DFT results

Q: What does PET-MAD-S 1.6+D3(BJ) (machine-learned potential) give for cesium magnesium fluoride in Pm-3m?
A: The average κL at room temperature is 4.443 W/(m K) and the orientation-averaged phonon thermal conductivity at room temperature for isotopically pure material is 4.465 W/(m K).

Task: estimate the PET-OMat-S (machine-learned potential) result for Al3BP4 in P-43m.
Answer: average κL at room temperature 69.38 W/(m K) and orientation-averaged phonon thermal conductivity at room temperature for isotopically pure material 69.59 W/(m K)

Q: What does PET-OMAD-S+D3(BJ) (machine-learned potential) give for zinc-blende cadmium telluride (+0.5% (001) biaxial strain)?
A: The average κL at room temperature is 6.056 W/(m K), the κ_lat ⊥ c at room temperature is 6.042 W/(m K), the c-axis κ_lat at room temperature is 6.083 W/(m K) and the orientation-averaged phonon thermal conductivity at room temperature for isotopically pure material is 6.212 W/(m K).
In the lab, unstrained CdTe (F-43m) shows a thermal conductivity of 7.5 W/(m K) (300 K). In the lab, unstrained CdTe (zincblende, F-43m) shows a thermal conductivity of 0.0628 W/(cm K) (approximate).

Task: estimate the PET-MAD-S 1.6 (machine-learned potential) result for Mg2SrN2 in P-3m1 (uniaxially strained by +0.8% along [11-20]).
Answer: average κL at room temperature 9.767 W/(m K), κ_lat ⊥ c at room temperature 10.69 W/(m K), c-axis κ_lat at room temperature 7.931 W/(m K) and orientation-averaged phonon thermal conductivity at room temperature for isotopically pure material 9.907 W/(m K)

Q: What does PET-MAD-S 1.6 (machine-learned potential) give for potassium sulphide in Fm-3m (at a pressure of 3 GPa)?
A: The average κL at room temperature is 7.606 W/(m K) and the orientation-averaged phonon thermal conductivity at room temperature for isotopically pure material is 7.668 W/(m K).

Q: What does PET-MAD-S 1.6 (machine-learned potential) give for AlB2N2P in I-4m2 (-2.4% uniaxial strain along [100])?
A: The average κL at room temperature is 65.60 W/(m K), the κ_lat ⊥ c at room temperature is 72.74 W/(m K), the c-axis κ_lat at room temperature is 51.34 W/(m K) and the orientation-averaged phonon thermal conductivity at room temperature for isotopically pure material is 67.81 W/(m K).

Task: estimate the PET-MAD-S 1.6 (machine-learned potential) result for AlIn2N3 in I-4m2.
Answer: average κL at room temperature 76.65 W/(m K), κ_lat ⊥ c at room temperature 88.07 W/(m K) and orientation-averaged phonon thermal conductivity at room temperature for isotopically pure material 77.31 W/(m K)

Q: What does PET-MAD-S 1.6 (machine-learned potential) give for calcium fluoride in Fm-3m (-2% (001) biaxial strain)?
A: The average κL at room temperature is 11.23 W/(m K), the κ_lat ⊥ c at room temperature is 10.87 W/(m K), the c-axis κ_lat at room temperature is 11.95 W/(m K) and the orientation-averaged phonon thermal conductivity at room temperature for isotopically pure material is 11.29 W/(m K).
Experimentally, unstrained CaF2 (Fm-3m) has a thermal conductivity of 10.1 W/(m K) (300 K). Experimentally, unstrained CaF2 (cubic, Fm-3m) has a thermal conductivity of 9.71 W/(m K) (single crystal, 309 K). Experimentally, unstrained CaF2 (fluorite, Fm-3m) has a thermal conductivity of 10 W/(m K) (273 K).